SiTeSe (P21/c) / r²SCAN+D4 / shear modulus μ: 7 GPa / Young's modulus of elasticity: 17 GPa
AsTeY (Pnma) / DFT-HSE06 / calculated direct band gap: 0.59 eV
GeRhSc (P-62m) / DFT-r2SCAN / formation energy per atom: -1.06 eV per atom
Cd2MgS3 (Imm2) / r²SCAN's bands fitted to HSE06's (with spin-orbit coupling) / HSE06 band gap of the underlying bands, including spin–orbit coupling: 2.81 eV
Zr5CuIn3 (P63/mcm) / DFT-PBEsol / formation energy per atom: -0.29 eV per atom
CdGe2O5 (P-1) / r²SCAN+rVV10 / energy separation to the next conduction band at the CBM: 3.53 eV / smallest separation ΔE_min to the next band for near-edge hole states: 0.10 eV / hole effective mass in the lightest direction: 2.85 m₀ / highest hole effective mass in any crystal direction: 10.53 m₀ / energy separation between the VBM and the opposite-spin valence band edge: 0.00 eV / splitting between the top two valence bands at the VBM: 0.35 eV
Ga4K2O7 (P-31m) / PBE0, of the electrons alone, at long wavelengths / n_max − n_min: 0.043 / refractive index: 1.819
DyLiOSe (P4/nmm) / BSE on r²SCAN / linear dichroism in O K-edge XAS: 1.01 Mb / Bethe-Salpeter exciton binding energy Eb of the first O 1s absorption peak: -2.1 eV
YAuIn (P-62m) / DFT-r2SCAN / calculated VBM–CBM gap: 0.00 eV
CuAu-ordered GaSb0.5As0.5 / r²SCAN+rVV10 / lattice thermal conductivity κa at 300 K from r2SCAN BTE calculations: 28.29 W m-1 K-1 / b-axis lattice thermal conductivity at 300 K from the Boltzmann transport equation with r2SCAN: 28.29 W m-1 K-1 / lattice thermal conductivity κL in the c direction at 300 K from the phonon BTE with the r2SCAN functional: 24.40 W m-1 K-1 / Λ50 at 300 K (phonon BTE, r2SCAN): 209.5 nm / lattice contribution to the thermal conductivity at 300 K (directional average, single isotope per element, r2SCAN + BTE): 27.51 W m-1 K-1 / four-phonon contribution to the total scattering rate of heat-carrying phonons at 300 K (BTE, r2SCAN): 13.0 %
HgGaSbTe (R3m) / DFT-HSE06 (remark: without spin-orbit coupling) / calculated VBM–CBM gap: 0.22 eV
Cs3NaS2 (P21/m) / r²SCAN+rVV10 / incompressibility: 21 GPa
InO6Y3 (R-3) / MPB, on r²SCAN with the gap of HSE06 / shortest wavelength with anomalous dispersion in a waveguide: 596 nm
O5Pb3Ti (Pmm2) / r²SCAN+rVV10 / formation energy per atom: -2.00 eV per atom
RaMnPF (P4/nmm) / DFT-r2SCAN / mean atomic volume: 22.0 Å³/atom
CuGaSTe (Cc) / AMSET without the carriers' screening of phonons (r²SCAN's bands fitted to HSE06's, with spin-orbit coupling) / μh (AMSET, 600 K): 43 cm²/Vs / maximum p-type power factor at 600 K from AMSET: 20.5 μW/(cm K²) / AMSET thermopower at 600 K for 10¹⁹ cm⁻³ hole doping: 369 μV/K / maximum p-type thermoelectric figure of merit at 600 K (assumed κL): 0.63 / second-best-axis μp at 600 K computed with AMSET: 35 cm²/Vs / intrinsic hole–polar-phonon scattering rate at 600 K: 55.7 per ps
SrAgSF (P4/nmm) / DFT-r2SCAN / r2SCAN λep at 0.05 e⁻/atom doping: 0.59 / logarithmic moment ω_log of the r2SCAN Eliashberg spectral function at a doping level of 0.05 e⁻/atom: 9.7 meV / superconducting Tc from an anisotropic r2SCAN calculation with 0.05 extra electrons/atom: 2.3 K / r2SCAN superconducting transition temperature at a doping of 0.05 electrons per atom: 2.3 K
Cu2Se3Si (Cc) / derived from AMSET without the carriers' screening of phonons (r²SCAN's bands fitted to HSE06's, with spin-orbit coupling), and from the phonons' Boltzmann equation (r²SCAN) / peak p-type ZT at 600 K with the lattice thermal conductivity scaled from 300 K: 0.682
eta-carbide-type Ni2OTi4 / DFT-r2SCAN / highest magnetic moment on any atom: 0.46 μ_B / μ_0M_s: 0.40 T / magnitude of the spin polarisation of the Fermi-level density of states: 43 % / magnetic energy difference ΔE = E_other − EFM (lowest-energy other order): 7 meV per magnetic atom
Cu2Ga2STe3 (C2) / DFT-r2SCAN / high-frequency dielectric constant ε∞: 10.79 / lowest optical phonon frequency at Γ: 63 cm^-1 / maximum zone-center phonon frequency with LO-TO splitting: 321 cm^-1 / dielectric factor 1/ε∞ − 1/ε0 in the Fröhlich coupling: 0.0162
Cu4Si2Zr3 (P-62m) / DFT-r2SCAN / mean atomic volume: 15.4 Å³/atom; vs experiment: volume 15.55 Å³/atom (diffraction)
Ag3BiMg2O6 (R-3c), (01-12)-oriented surface / DFT-r2SCAN / surface energy σ: 1.12 J/m²
Rb2HgAsI6 (Fm-3m) / r²SCAN+rVV10 / mass density: 4.91 g/cm^3 / E_hull (compound itself excluded from the hull): 65 meV/atom / cohesive energy: 2.18 eV per atom / DOS at the Fermi level: 0.19 per eV per atom
SrIn2P2 (P63/mmc) / DFT-r2SCAN / ε_elec from r2SCAN: 10.02
H4Sn (C2/c) / DFT-HSE06 / calculated direct band gap: 6.35 eV / calculated Eg^SOC: 5.94 eV
CuHf2Si2 (C2/m), (20-1)-oriented surface / DFT-r2SCAN / surface energy σ: 1.88 J/m²
Al6O12W (R-3) / DFT-r2SCAN / max. principal κL (300 K, BTE, r2SCAN): 7.16 W m-1 K-1
SnGe2O6 (C2/c) / HSE06 with independent particles / HSE06 Abbe number: 42.8 / electronic contribution to the relative permittivity from HSE06 bands at the independent-particle level: 3.00 / α_HSE06(193 nm): 16.13 per μm
BaCr2O8Rb2 (R-3m) / r²SCAN+U / mass density: 4.16 g/cm^3 / E_hull (compound itself excluded from the hull): -14 meV/atom
Cu2HgSSe3Si (Cm), (110)-oriented surface / DFT-r2SCAN / surface energy σ: 0.38 J/m²
O3SnZr (R-3), (0001)-oriented surface / r²SCAN+rVV10 / ionization potential (IP): 5.28 eV
F10HgO2Te2 (C2/c) / r²SCAN+rVV10 / magnetic moment: 0.00 μB per atom